Task: estimate the DFT-HSE06 result for NbRu<sub>6</sub>Si<sub>4</sub>W in I4/mmm, tetragonal (at 6 GPa).
Answer: calculated band gap 0.0 eV

Q: What does DFT-HSE06 give for C<sub>2</sub>MoSc in P6<sub>3</sub>/mmc, hexagonal?
A: The calculated band gap is 0.0 eV.

Task: estimate the DFT-PBEsol result for AsC<sub>2</sub>SbTi<sub>4</sub> in P-6m2, hexagonal (on the lattice of Sc4C2SbAs).
Answer: calculated band gap 0.0 eV

Task: estimate the mBEEF result for Pb<sub>2</sub>Si<sub>3</sub>Sn<sub>3</sub> in Amm2, orthorhombic.
Answer: calculated band gap 0.0 eV

Q: What does B1WC give for rock-salt MgO (+4.5% shear strain between [001] and [110])?
A: The calculated band gap is 6.1 eV.
In the lab, unstrained MgO (Fm-3m) shows a band gap of 8.0 eV (probably optical gap).

Task: estimate the DFT-HSE06 result for Cd<sub>2</sub>CsKPo<sub>2</sub>S in Cm, monoclinic (+3.6% biaxial strain in the (001) plane).
Answer: calculated band gap 1.6 eV

Q: What does r2SCAN+rVV10 give for BrF<sub>4</sub>I<sub>3</sub>Pb<sub>4</sub> in I4mm, tetragonal?
A: The calculated band gap is 2.3 eV.

Task: estimate the rev-vdW-DF2 result for HfS<sub>5</sub>SeTi<sub>2</sub> in P3m1, trigonal (on the lattice of HfZr2S5Se) (remark: doubtful: the gap is so narrow that the bands may be crossed or inverted).
Answer: calculated band gap 0.1 eV

Q: What does DFT-HSE06 give for MgSe<sub>2</sub>Sr in R-3m, rhombohedral (+1% biaxial strain in the (0001) plane)?
A: The calculated band gap is 3.1 eV.

Q: What does LAK give for Al<sub>3</sub>GaN<sub>4</sub> in P-43m, cubic (+0.75% biaxial strain in the (001) plane)?
A: The calculated band gap is 4.3 eV.
Measurements on Al0.75Ga0.25N (alloy, wurtzite, P63mc) find a band gap of 5.25 eV (film, 300 K, deep-UV photoluminescence).

Task: estimate the DFT-HSE06 result for Cu<sub>2</sub>Ni<sub>3</sub>W in P4/mmm, tetragonal.
Answer: calculated band gap 0.0 eV

Task: estimate the PBEsol+DMFT result for CoInSi in P2<sub>1</sub>/m, monoclinic (+2% biaxial strain in the (010) plane).
Answer: calculated band gap 0.0 eV

Task: estimate the SCAN result for STeW in F-43m, cubic.
Answer: calculated band gap 0.0 eV

Q: What does DFT-HSE06 give for Ni2P in P-62m?
A: The calculated band gap is 0.0 eV.
Measurements on it find a band gap of 0 eV (metallic, no gap).

Task: estimate the DFT-HSE06 result for FeMoV<sub>2</sub> in Fm-3m, cubic.
Answer: calculated band gap 0.0 eV

Task: estimate the HSE12s result for W2IrCu in I4/mmm.
Answer: calculated band gap 0.0 eV